grattarolaite (Fe3O3(PO4)) by GW (G₀W₀@r2SCAN) => computed electronic band gap 3.41 eV
MnGeTe4 (P2/m) by HSE06 => computed electronic band gap 0.00 eV
Tl3Mg2CoF9 (P-3m1) by HSE06 => computed electronic band gap 5.01 eV
Li3Sc3HfS8 (R-3m) by HSE06 => computed electronic band gap 2.32 eV
Ni2Ge (P21/m) by HSE06 => computed electronic band gap 0.00 eV
Ce3Nd4SmN8 (R-3m) by HSE06 (remark: 4f levels left out) => computed electronic band gap 0.00 eV
CdPuF6 (Fm-3m) by r2SCAN => computed electronic band gap 1.13 eV
magnesium aluminium oxide spinel (Fd-3m) by HSE06 => computed electronic band gap 7.18 eV
CuCrSe4 (P21/c) by HSE06 => computed electronic band gap 0.00 eV
PbTiO3 (P21/m) by r2SCAN+rVV10 => computed electronic band gap 2.79 eV
C28H28CuN2O8 (P-1) by HSE06 => computed electronic band gap 2.87 eV
Ba2SmNbO6 (Fm-3m) by HSE06 (remark: 4f levels left out) => computed electronic band gap 4.47 eV
TiSnS3 (Pnma) by HSE06 => computed electronic band gap 0.82 eV
Tl2HgSnI4 (C2/m) by HSE06 => computed electronic band gap 1.82 eV
Rb4YbI6 (R-3c) by HSE06 => computed electronic band gap 3.14 eV
Ac3Mg2TaO9 (P-3m1) by HSE06 => computed electronic band gap 4.87 eV
CsZnPdF6 (Imma) by r2SCAN => computed electronic band gap 0.93 eV
Ba5Bi2OSe (P4/mmm) by HSE06 => computed electronic band gap 1.01 eV
LiCePo2 (R-3m) by HSE06 => computed electronic band gap 1.37 eV
SnGeTe2 (Pm) by HSE06 => computed electronic band gap 0.25 eV
Ba3ScAl2O8 (C2/m) by HSE06 => computed electronic band gap 2.13 eV
Ga2VBr2Cl6 (P-3) by r2SCAN+U+rVV10 => computed electronic band gap 3.15 eV
C6H6O6U (Pnnm) by r2SCAN+rVV10 => computed electronic band gap 2.64 eV
BaAu2F8 (I-4) by HSE06 => computed electronic band gap 4.79 eV
Na2AcIO6 (P21/c) by HSE06 => computed electronic band gap 4.50 eV
C13H20Br2O5 (P1) by HSE06 => computed electronic band gap 5.72 eV
MgZnMnF6 (P-31c) by HSE06 => computed electronic band gap 5.28 eV
Na4PuHf3S8 (R-3m) by r2SCAN => computed electronic band gap 0.00 eV
AgCuSe2 (C2/m) by HSE06 => computed electronic band gap 0.00 eV
ZnAlAsS (R3m) by HSE06 => computed electronic band gap 2.27 eV
SrVF5 (C2/c) by HSE06 => computed electronic band gap 3.67 eV
orthorhombic Sr2VO4 by r2SCAN+U => computed electronic band gap 1.13 eV; vs measured: Sr2VO4 (I4/mmm): band gap 0.2 eV (film, optical conductivity)